DFT results

At the DFT (LDA) level, Ni2AuIn3 [Cmmm] (remark: doubtful: the average over energy may be far from the value at the Fermi level itself, and can even change the other way) shows a density of states within about 0.4 eV of the Fermi level of 0.484 states/eV per atom.
According to SCAN, ordered Sc0.5Ga0.25Al0.25N (110) [P4/mmm, No. 123] (10.8 Å thick film) has an ionization potential of 3.92 eV.
According to DFT-PBE, a bismuth-for-niobium substitution in WC-type NbN (site fraction 1/18) has a substitution energy of 6.43 eV.
At the r²SCAN+SOC level, lonsdaleite-type Sn (0001) (H-capped slab of thickness 7.6 Å) shows an electron affinity of 4.33 eV.
According to DFT-PBE, Sn2Si2SSe7 [P1] has an energy of mixing from Sn4SSe7 and Si4SSe7 in the C2 structure of -15.60 meV/atom.
At the PBE+D3(BJ) level, an ultrathin sheet of ReMoS4 [Pmmn, No. 59] (N = 4 layers) shows a density of states within about 0.2 eV of the Fermi level of 0.459 states/eV per atom.
At the DFT-PBE level, WTiO4 [P21/c] shows a density of states within about 0.4 eV of the Fermi level of 0.552 states/eV per atom.
At the DFT-PBEsol level, Cd4Mg2SSe5 [P3m1, No. 156] shows a mean electron effective mass of 0.11 electron masses.
According to rVV10, a sheet of TaMoSe4 [Cm] (2 layers) has a work function of 5.57 eV.
At the r²SCAN+SOC level, a strontium-for-potassium substitution (next to 6 Cl) in ordered KCl0.75Br0.25 [R-3m, No. 166] (+1% biaxial strain in the (0001) plane (cubic {111}), 1 in 16 substituted) (remark: doubtful: it includes the strain energy of another functional's geometry) shows a substitution energy of 1.18 eV.
At the revPBE level, orthorhombic SnS (010) [Pnma, No. 62] (8.1 Å thick film) shows an electron affinity of 3.89 eV. Experiment gives SnS (Pnma) an electron affinity of 3.65 eV (single crystal, 300 K, XPS and IPES).
At the r²SCAN+rVV10 level, a germanium-for-phosphorus substitution in Al3PAs2 [P3m1, No. 156] (site fraction 1/4) shows a calculated widest gap near the Fermi level of 1.383 eV and a calculated gap between filled and empty levels of 0.000 eV.
According to DFT (LDA), a chlorine-for-sulfur substitution in VMoS2Te2 [P-6m2, No. 187] (Cl doping level: 25%) has a density of states within about 0.4 eV of the Fermi level of 0.679 states/eV per atom, a spin polarisation near the Fermi level of -10.55 %, a net spin moment of the cell of 2.12 μB and a largest spin moment on one atom of 0.885 μB.
According to DFT-PBEsol, a neutral zinc monovacancy in defect chalcopyrite Ga2ZnS4 (35-atom cell, chemical potentials of the pure elements) has a formation energy of 4.05 eV.
According to DFT (LDA), a (10-10)-oriented film of CdO (approximately 12 Å thick, with Mg on the outermost Cd sites) has a calculated smallest direct gap of 0.551 eV.
At the DFT-PBEsol level, a neutral indium monovacancy in ordered CuIn0.5Al0.5Se2 [I-4, No. 82] (32-atom cell, chemical potentials of the pure elements) shows a formation energy of 2.38 eV.
At the DFT (r2SCAN) level, FeLaSi [P4/nmm, No. 129] (remark: doubtful: it includes the strain energy of another functional's geometry) shows a formation energy of -0.42 eV per atom.
According to DFT-PBE, L12 Pt3Mn (111) [Pm-3m, No. 221] (6.7 Å thick film) has a net magnetic moment of 1.09 μB per atom.
According to DFT (r2SCAN), Mo2W3Nb2 (100) [C2/m, No. 12] (9.9 Å thick film) has a calculated band gap of 0.00 eV.
At the DFT-PBEsol level, a neutral B vacancy in GaB2Al3N6 [P31m] (36-atom cell) shows a largest spin moment on one atom of 0.438 μB.
According to DFT (LDA), a neutral oxygen monovacancy in double perovskite OsLiBa2O6 (30 atoms/cell) (remark: doubtful) has a density of states within about 0.4 eV of the Fermi level of 0.517 states/eV per atom.
According to DFT-PBEsol, Ta3Si5Ge [C2, No. 5] has a density of 9.575 g/cm³, a mean distance to the nearest neighbour of 2.565 Å, a lattice constant a of 4.791 Å, a lattice constant b of 8.312 Å, a lattice constant c of 6.584 Å and a β of the conventional cell of 90.09 °.
At the DFT-PBEsol level, a neutral nitrogen monovacancy (next to 4 Hf and 2 Zr) in ordered Hf0.8Zr0.2N [I4/m, No. 87] (30 atoms/cell) shows a density of states within about 0.4 eV of the Fermi level of 0.321 states/eV per atom.
At the Buckingham (force field) level, TiO2 (001) [Pnma, No. 62] (9.1 Å thick film) shows a surface energy of 0.74 J/m². In experiments on TiO2 (rutile, P42/mnm), the mean surface energy is 2.2 J/m² (calorimetry).
According to PET-MAD-S 1.6 (machine-learned potential), Zn substituting for Al in NbAl12 [Im-3] (1 in 24) has a substitution energy of 0.21 eV.
At the DFT (r2SCAN) level, Tl3AsSe2S [Cm, No. 8] shows a volume of 29.4 Å³ per atom.
At the WC level, CsCl-type CoSi [Pm-3m, No. 221] shows a net magnetic moment of 0.25 μB per atom.
At the SevenNet-0+D3(BJ) (machine-learned potential) level, cubic TiPbO3 shows a volume of 12.3 Å³ per atom. Experimentally, TiPbO3 (P4mm) has a volume of 12.66 Å³/atom (90 K, diffraction).
According to PBE+D3(BJ), neutral interstitial lithium in 2H-WSe2 (+1% biaxial strain in the (0001) plane, 24-atom supercell) has a largest shift of a host atom of 0.075 Å.
According to DFT-PBE, InSc2Y9N12 [C2/m, No. 12] has a density of 5.770 g/cm³, a mean distance to the nearest neighbour of 2.380 Å, a lattice constant a of 5.924 Å, a lattice constant b of 10.26 Å, a lattice constant c of 11.28 Å and a β of the conventional cell of 100.1 °.
According to DFT-PBEsol, Co2WVSi2 (010) [Pmc21, No. 26] (20.4 Å thick film) has a surface energy of 3.23 J/m².
At the DFT-PBE level, ordered Hf0.5Ti0.5Si [P21/m, No. 11] shows a lattice constant a of 5.145 Å, a lattice constant b of 3.712 Å and a lattice constant c of 6.754 Å.